optB88-vdW gives a vanadium dopant on a Hf site in HfCl2Br2 (P2/c) (1 out of 6) (remark: doubtful: it includes the strain energy of another functional's geometry) a substitutional energy of 3.34 eV.

MACE-MPA-0 (machine-learned potential) predicts that Mg2Ga2AlVS6Se2 (Cm) has a modulus of rigidity (Hill average) of 18.53 GPa, a Young's modulus E in the Hill approximation of 47.37 GPa, a frequency of the highest optical mode at Γ in the computed cell of 446.6 cm-1, a mixing enthalpy with respect to Cm MgGaAlS3Se and Cm MgGaVS3Se of -6.876 meV/atom, a ν_VRH of 0.278 and a speed of sound (longitudinal, polycrystalline) of 4.406 km s⁻¹.

PBEsol gives Ti3VMn4 (P4/mmm) a theoretical VBM–CBM gap of 0.00 eV.

GAM predicts that Cd substituting for Hg in HgZn3Se4 (Pmn21) (1 in 4) has a theoretical largest gap near E_F of 0.988 eV and a theoretical energy gap between occupied and unoccupied states of 0.988 eV.

PBEsol predicts that the (11-20) MnFe3Ni surface (R3m) (thickness t = 6.1 Å) (remark: doubtful) has a total magnetic moment per atom of 1.53 Bohr magnetons per atom.

LDA gives Y2Co2Ga (P4/mbm) a total magnetic moment per atom of 0.08 Bohr magnetons per atom.

HSE06 gives K2Mg2Si2O7 (P-31m) a heat of formation of -2.66 eV/atom.

LDA gives TaNiAl2 (P4/mmm) a mean density of states in a window of roughly ±0.2 eV centred on E_F of 0.451 states/eV per atom and an average Fermi velocity of 4.375 10⁵ m/s.

vdW-DF-cx predicts that a Hg dopant on an Ag site (HgAg) in CsRb2Ag3Bi2 (R-3m) (1 out of 12) (remark: doubtful: it includes the strain energy of another functional's geometry) has a substitutional energy of 0.10 eV.

r2SCAN gives a neutral missing Pt atom (VPt) in CaPtGa (P-6m2) (supercell of 36 atoms) a mean radial displacement of the defect's first coordination shell (positive outward) of 0.011 Å and a maximum displacement of a host atom from its unrelaxed position of 0.051 Å.

r2SCAN gives the (010) Cd5SSe2Te2 surface (Cm) (thickness t = 4.4 Å) an IP of 5.86 eV.

r2SCAN gives AlIn3Ga4P6Sb2 (Pm) a heat of formation of -0.36 eV/atom.

LDA predicts that K2NaCrF6 (Fm-3m) has a theoretical VBM–CBM gap of 1.97 eV.

HSE06 gives the (010) Pb6S5Te surface (C2/m) (thickness t = 12.8 Å) an electron affinity (EA) of 3.08 eV.

r2SCAN predicts that a S dopant on a Se site (SSe) in Cu2CdSiSe4 (I-42m) (1 out of 16) has a substitutional energy of -0.29 eV.

PBEsol gives a Ni dopant on an Au site (NiAu) (site 1 of 2) in Au4InSb (P2/c) (1 out of 16) a mean density of states in a window of roughly ±0.4 eV centred on E_F of 0.369 states/eV per atom.

r2SCAN predicts that a neutral C vacancy (next to 6 Mo) in NbMo3Al2C2 (P3m1) (32-atom cell) has a mean radial displacement of the defect's first coordination shell (positive outward) of -0.116 Å and a maximum displacement of a host atom from its unrelaxed position of 0.123 Å.

PBEsol+D3(BJ) gives a two-dimensional structure of La2GeI2 (R-3m) (3-layer stack) an IP of 4.74 eV.

MS-PBEl gives Zr substituting for Ru in L12 NbRu3 (Pm-3m) (1 in 24) a mean density of states in a window of roughly ±0.4 eV centred on E_F of 1.051 states/eV per atom.

HSEsol gives HfNi2Si2 (I4/mmm) a mean density of states in a window of roughly ±0.4 eV centred on E_F of 0.358 states/eV per atom.

PBEsol gives the (001) Hf2Zr2C3 surface (P-1) (thickness t = 5.6 Å) a mean density of states in a window of roughly ±0.2 eV centred on E_F of 0.837 states/eV per atom.

HSE06 predicts that Au3Cu (Cmmm) has a volume per atom of 16.2 Å³/atom. Experimentally, Au3Cu (Pm-3m) has a volume of 15.76 Å³/atom (diffraction).

MS1 gives a neutral Sr-on-Zn antisite in SrIrZnO5 (C2/c) (32-atom cell, from the pure elements) (remark: doubtful: it includes the strain energy of another functional's geometry) a defect formation energy of -0.90 eV.

SCAN0 gives Hf3Au2Al (Fd-3m) (remark: doubtful) a theoretical largest gap near E_F of 0.523 eV and a theoretical energy gap between occupied and unoccupied states of 0.523 eV.

LDA (VWN) predicts that the (010) ordered W0.5Mo0.5 surface (Amm2) (thickness t = 8.9 Å) (remark: doubtful) has a mean density of states in a window of roughly ±0.2 eV centred on E_F of 0.870 states/eV per atom.

r2SCAN predicts that Cu8Se (I4/mmm) has a volume per atom of 12.3 Å³/atom.

LDA predicts that a (100) film of Fe2Co3Ni2 (about 8 Å thick (on the ordered crystal's own axes), with Ru for the outermost Fe) has a total magnetic moment per atom of 1.48 Bohr magnetons per atom.

PBEsol gives the (100) ordered Ta0.75Nb0.25N surface (Imm2) (thickness t = 5.9 Å) a nearest-neighbor distance averaged over all atoms of 2.100 Å, a height difference between the highest and lowest nuclei in the film of 4.222 Å and a minimum interatomic distance of 2.037 Å.

PBEsol gives a neutral missing Zr atom (VZr) in Hf3ZrC2Te2 (P3m1) (supercell of 32 atoms) a mean density of states in a window of roughly ±0.4 eV centred on E_F of 0.278 states/eV per atom.

vdW-DF-C09 predicts that HCuOF (P21/c) has a maximum local spin moment of 0.544 μB.

HSE06 gives a Ge dopant on a Sn site (GeSn) (site 2 of 2) in Sr9Sn3O2 (P-3m1) (1 out of 6) a theoretical largest gap near E_F of 0.346 eV and a theoretical energy gap between occupied and unoccupied states of 0.346 eV.

BEEF-vdW predicts that a neutral missing Cu atom (VCu) (next to 6 Al and 4 Cu) in CoCu5Al4 (C2/m) (30-atom cell, μ_i = μ_i(pure element)) (remark: doubtful: it includes the strain energy of another functional's geometry) has a defect formation energy of 0.95 eV.